According to PBE+U, Rb4Cr2O5 [Cm] has a largest spin moment on one atom of 2.780 μB.
According to DFT-HSE06, Fe3GeS4O [P-6m2] has a largest spin moment on one atom of 3.566 μB.
At the rSCAN level, a freestanding sheet of NiSnO2Cl2 (uniaxially strained by +1.5% along a shortest lattice vector, transverse dimensions unchanged) shows a largest spin moment on one atom of 1.609 μB.
According to DFT-r2SCAN, WVSeTe3 [P3m1] (+1.2% biaxial strain in the (0001) plane) has a largest spin moment on one atom of 1.183 μB.
According to rSCAN, rhombohedral ScBiMn2O6 [R3] has a largest spin moment on one atom of 4.015 μB.
At the r2SCAN+D3(BJ) level, trigonal Nd2O2Se [P-3m1] shows a largest spin moment on one atom of 2.677 μB.
At the PBE0 level, β-CrPO4 [Cmcm] (+1.5% biaxial strain in the (001) plane) (remark: not the ground state) shows a largest spin moment on one atom of 2.894 μB. Experimentally, CrPO4 (Cmcm) has an ordered moment of 2.55 μB (for Cr, give or take 0.1, at 5 K, by neutron diffraction, on a powder).
According to DFT-r2SCAN, cubic MnGe [P213] (using the RuGe cell parameters) has a largest spin moment on one atom of 2.886 μB. In the lab, unstrained MnGe (B20 cubic, P213) shows an ordered moment of 1.83 μB (for Mn, 10 K, neutron powder diffraction).
At the DFT (LDA) level, monoclinic CdMn2O3 [C2/m] (ferromagnetic (010) sheets with alternating magnetization) shows a largest spin moment on one atom of 4.705 μB.
According to DFT-r2SCAN, a freestanding sheet of NiIBr (ε_biax = +2% in plane) has a largest spin moment on one atom of 1.471 μB.
According to DFT-r2SCAN, rhombohedral Li4Fe3CoO8 [R-3m] (+1% uniaxial deformation along [0001]) has a largest spin moment on one atom of 4.086 μB.
According to DFT-PBE, rhombohedral MoSn3S8 [R-3m] (remark: not the ground state; doubtful) has a largest spin moment on one atom of 1.028 μB.
At the DFT-HSE06 level, a freestanding sheet of MoSTe (using the HfSTe cell parameters) shows a largest spin moment on one atom of 2.137 μB.
According to DFT-r2SCAN, K2MgNiF6 [P4/mmm] has a largest spin moment on one atom of 1.740 μB.
According to DFT-PBE, orthorhombic ScMnB4 [Pbam] has a largest spin moment on one atom of 0.890 μB.
According to DFT-HSE06, alpha-CoSO4 (at 4.5 GPa) has a largest spin moment on one atom of 2.618 μB. Measurements on CoSO4 (α, Cmcm) at ambient pressure find an ordered moment of 3.3 μB (for Co, 4.2 K).
At the DFT (LDA) level, trigonal TiMo2ReS8 [P3m1] (remark: doubtful: the smearing may have much effect on the result) shows a largest spin moment on one atom of 0.000 μB.
At the DFT (LDA) level, CsMnI3 [P63/mmc] (+3% biaxial strain in the (0001) plane, other dimensions held) shows a largest spin moment on one atom of 4.706 μB. Experiment gives unstrained CsMnI3 (P63/mmc) an ordered moment of 3.7 μB (powder, for Mn, neutron diffraction).
According to r2SCAN+rVV10, tetragonal HfVSe4 [P4/mmm] has a largest spin moment on one atom of 2.059 μB.
According to DFT-PBEsol, tetragonal HgMnTe2 [P-4m2] has a largest spin moment on one atom of 4.133 μB.
According to DFT (LDA), rhombohedral PFeNi2O6 [R3] has a largest spin moment on one atom of 1.408 μB.
At the DFT-HSE06 level, monoclinic MnBi2Se4 [C2/m] (-1.5% biaxial strain parallel to (001)) shows a largest spin moment on one atom of 4.435 μB. Measurements on unstrained MnBi2Se4 (C2/m) find an ordered moment of 3.45 μB (single crystal, for Mn, 4.2 K, single-crystal neutron diffraction).
At the DFT-PBE level, hexagonal CrNiAs [P-62m] (-3.6% biaxial strain in (0001), no Poisson relaxation) shows a largest spin moment on one atom of 2.526 μB and a mean in-plane stress, positive in tension of -12.47 GPa. Measurements on unstrained CrNiAs (P-62m) find an ordered moment of 1.25 μB (powder, for Cr, neutron diffraction).
At the PBE+U level, orthorhombic Ca2CoV2O8 [Cmce] shows a largest spin moment on one atom of 2.710 μB.
At the DFT-HSE06 level, monoclinic Cr2TiS4 [C2/m] (-2% uniaxial deformation along [001]) shows a largest spin moment on one atom of 2.747 μB.
According to DFT-PBEsol, cubic MnO2 [Fd-3m] (-2.25% biaxial strain in (001), no Poisson relaxation) has a largest spin moment on one atom of 2.781 μB, an energy relative to the unstrained cell of 9.774 meV/atom and a mean in-plane stress, positive in tension of -6.160 GPa. In the lab, unstrained MnO2 (rutile, P42/mnm) shows an ordered moment of 2.34 μB (for Mn, neutron scattering).
At the DFT-r2SCAN level, tetragonal LiCoRhF6 [P42nm] shows a largest spin moment on one atom of 2.760 μB.
At the DFT-PBEsol level, CuAlSn2O6 [Pmm2] shows a largest spin moment on one atom of 0.100 μB.
At the DFT-r2SCAN level, triclinic Zn2BiVO6 [P-1] shows a largest spin moment on one atom of 0.000 μB.
At the PBE+U level, tetragonal Cs3CoBr5 [I4/mcm] (+2% biaxial strain parallel to (001)) shows a largest spin moment on one atom of 2.636 μB.
At the DFT-r2SCAN level, monoclinic Na2CrF5 [C2/c] shows a largest spin moment on one atom of 2.870 μB.
According to PBE+U, tetragonal EuCuC4 [I4/mmm] has a largest spin moment on one atom of 6.800 μB.